{"compound": "TbCu4In", "space_group": "F-43m", "system": "Pd substituting for Cu, 1 in 16", "method": "DFT (r2SCAN)", "remark": "doubtful: it includes the strain energy of another functional's geometry", "substitution energy [eV]": -0.68}
{"compound": "Cd2Cu3Si", "space_group": "P6_3/mmc", "method": "hybrid DFT (HSE06)", "remark": "doubtful", "density of states N(E) averaged over approximately EF ± 0.4 eV [states/eV per atom]": 0.170}
{"compound": "(100) AgCd2AlO4 surface", "space_group": "I-42m", "system": "t_film = 7.6 Å", "method": "DFT (PBEsol)", "surface formation energy [J/m2]": 1.20}
{"compound": "ordered Hf0.75Zr0.25Se1.25Te0.75", "space_group": "P1", "system": "Nb replacing Hf (Nb_Hf) (next to 4 Se and 2 Te), 1 out of 6", "method": "DFT (r2SCAN)", "remark": "doubtful: it includes the strain energy of another functional's geometry", "substitution energy [eV]": 2.04}
{"compound": "RaAg2SnS4", "space_group": "I222", "system": "(010) surface, 10.8 Å film", "method": "HSE12s", "calculated Eg^dir [eV]": 2.375}
{"compound": "Pd2AuCu2", "space_group": "C2/m", "method": "DFT (PBEsol)", "bulk elastic modulus [GPa]": 183}
{"compound": "1T-SiTe2", "space_group": "P-3m1", "system": "Ru substituting for Si, 1 in 9", "method": "rev-vdW-DF2", "remark": "doubtful: two programs disagree under rev-vdW-DF2", "substitution energy [eV]": -0.90}
{"compound": "AsP5", "space_group": "Cm", "system": "two-dimensional (2D) nanosheet, 2L", "method": "sX-LDA", "calculated Eg^dir [eV]": 0.965}
{"compound": "YAgSe2", "space_group": "P-42_1m", "method": "DFT (PBEsol)", "E_f [eV/atom]": -1.23}
{"compound": "Sr3LaAg2Zn2", "space_group": "Cm", "method": "PET-MAD-S 1.6 (machine-learned potential)", "volume per atom [Å^3/atom]": 30.0}
{"compound": "HfZrPd2Cu2Al2", "space_group": "P-4m2", "system": "Zn substituting for Al (site 1 of 2), 1 in 8", "method": "hybrid DFT (HSE06)", "density of states N(E) averaged over approximately EF ± 0.4 eV [states/eV per atom]": 0.347}
{"compound": "CaPtSn", "space_group": "P-62m", "method": "HSE12s", "calculated band gap Eg [eV]": 0.00}
{"compound": "ThCrS3", "space_group": "Pnma", "method": "rVV10+SOC", "remark": "not the ground state", "density of states N(E) averaged over approximately EF ± 0.4 eV [states/eV per atom]": 0.459, "maximum local spin moment [μB]": 1.974, "largest orbital moment magnitude on any atom [μB]": 0.011}
{"compound": "(001) Ba2Se3 surface", "space_group": "P-1", "system": "t_film = 6.5 Å", "method": "DFT (PBEsol)", "conduction band minimum below the vacuum level [eV]": 2.22}
{"compound": "(100) CrRu2 surface", "space_group": "C2/m", "system": "t_film = 9.3 Å", "method": "hybrid DFT (HSE06)", "remark": "doubtful: it includes the strain energy of another functional's geometry", "surface formation energy [J/m2]": 2.92}
{"compound": "NaBa3IrO6", "space_group": "R-3c", "system": "neutral vacancy on the Ba sublattice (V_Ba), calculated in a cell of 44 atoms", "method": "DFT (PBEsol)", "spin polarization ratio near the Fermi energy [%]": -56.34}
{"compound": "Co2CuSn4", "space_group": "R-3m", "method": "MACE-MPA-0 (machine-learned potential)", "single-crystal elastic constant C44 [GPa]": 39.94, "Poisson's ratio νH in the Hill approximation": 0.315, "longitudinal wave speed cL in a polycrystal [km s⁻¹]": 4.135, "transverse elastic wave velocity in the polycrystal [km s⁻¹]": 2.149, "Debye temperature from elastic wave velocities [K]": 268.9}
{"compound": "CsAgCl2", "system": "film, in (001) orientation,, t ≈ 11 Å, outermost Ag atoms replaced with Au", "method": "DFT (r2SCAN)", "conduction band minimum below the vacuum level [eV]": 3.34}
{"compound": "A15 Ta3Au", "system": "Hf replacing Ta (Hf_Ta), 1 out of 24", "method": "hybrid DFT (HSE06)", "remark": "doubtful: it includes the strain energy of another functional's geometry", "substitution energy [eV]": -0.31}
{"compound": "LaAuGe", "space_group": "P6_3/mmc", "method": "PET-OMAD-S (machine-learned potential)", "volume per atom [Å^3/atom]": 23.1, "experimental value": "LaAuGe (P63mc): volume = 23.45 Å³/atom (diffraction)"}
{"compound": "ZrCo3B2", "space_group": "R-3m", "method": "DFT (r2SCAN)", "density of states N(E) averaged over approximately EF ± 0.4 eV [states/eV per atom]": 0.497}
{"compound": "kesterite-type Cu2ZnSnS4", "system": "Ru replacing Sn (Ru_Sn), 1 out of 4", "method": "DD-RSH-CAM", "calculated largest gap near EF [eV]": 1.591, "calculated HOMO-LUMO gap [eV]": 1.591}
{"compound": "ZrRu2Sn", "space_group": "Fm-3m", "method": "DFT (LDA)", "density of states N(E) averaged over approximately EF ± 0.4 eV [states/eV per atom]": 0.219}
{"compound": "Li2CuAs", "space_group": "Cmcm", "method": "PET-MAD-S 1.6 (machine-learned potential)", "volume per atom [Å^3/atom]": 15.7}
{"compound": "V3CrMn", "space_group": "Cmcm", "method": "DFT (PBEsol)", "Debye temperature from elastic wave velocities [K]": 516.5}
{"compound": "(10-10) La4AgZn2Al surface", "space_group": "R-3m", "system": "t_film = 4.6 Å", "method": "hybrid DFT (HSE06)", "density of states N(E) averaged over approximately EF ± 0.2 eV [states/eV per atom]": 0.926}
{"compound": "CsRbLiSb", "space_group": "P2_1/m", "method": "PBE0", "remark": "doubtful: it includes the strain energy of another functional's geometry", "enthalpy of mixing ΔH_mix from the Cmcm end members Cs2LiSb and Rb2LiSb [meV per atom]": -0.936}
{"compound": "orthorhombic perovskite KNbO3", "system": "As replacing O (As_O) (6-fold site), 1 out of 18", "method": "DFT (r2SCAN)", "total spin moment ms of the cell [μB]": 1, "maximum local spin moment [μB]": 0.433}
{"compound": "CaIrNiP2", "space_group": "I-4m2", "system": "(100) surface, 7.9 Å film", "method": "DFT (r2SCAN)", "work function Φ [eV]": 3.93}
{"compound": "Mo2RhPt", "space_group": "Pmm2", "system": "neutral vacancy on the Mo sublattice (V_Mo) (site 2 of 2), 32-atom simulation cell, with respect to the elemental phases", "method": "hybrid DFT (HSE06)", "remark": "doubtful: it includes the strain energy of another functional's geometry", "formation energy [eV]": 3.22}
{"compound": "(001) Zr2RhNi6 surface", "space_group": "C2/m", "system": "t_film = 18.0 Å", "method": "DFT (r2SCAN)", "density of states N(E) averaged over approximately EF ± 0.2 eV [states/eV per atom]": 1.044}
{"compound": "(001) MgIr2O6 surface", "space_group": "P4_2/mnm", "system": "t_film = 13.9 Å", "method": "hybrid DFT (HSE06)", "remark": "doubtful: it includes the strain energy of another functional's geometry", "surface formation energy [J/m2]": 2.10}